Calculated properties

- hexagonal WC [P-6m2], +0.8% uniaxial strain along [0001]: r²SCAN unit cell dimension a 2.908 Å, c-axis lattice parameter 2.859 Å, ρ 15.53 g/cm3, mean distance to the closest neighbouring atom 2.205 Å, minimum first-shell distance around W 2.205 Å, longest W–neighbour distance in the first coordination sphere 2.205 Å; vs expt.: unstrained WC (WC type, P-6m2): a = 2.9, c = 2.828 Å; unstrained WC (α, hexagonal, P-6m2): density 15.7 g/cm³ (293 K)
- orthorhombic ordered Nb₀.₅Ta₀.₅Mo₂ [No. 65], +4.5% shear strain between [100] and [001]: HISS calculated energy gap 0.00 eV
- orthorhombic K₄SiGeSb₄ [No. 23]: GGA-PBEsol wavenumber of the lowest-lying optical phonon at the Brillouin zone centre (negative if imaginary) 44.13 cm^-1
- monoclinic CsHSe [No. 11]: r²SCAN ε_s 5.9
- rhombohedral Ti₆WO₁₂ [No. 148]: r²SCAN+D3(BJ) largest atomic spin magnetic moment 1.150 Bohr magnetons
- rhombohedral Y₂Au₃Zn [No. 166]: MACE-MPA-0 (machine-learned potential) ΔH_f -0.57 eV per atom
- monoclinic Cd₆TeS₄Se [No. 8]: GGA-PBEsol (remark: doubtful) average high-frequency dielectric constant 6.997, direction-averaged n(0) 2.645
- triclinic Bi₄O₇ [No. 2], -3% biaxial strain in the (100) plane: HSE calculated min. direct gap 2.357 eV; vs expt.: unstrained Bi4O7 (P-1): band gap 1.82 eV (powder, UV-vis diffuse reflectance)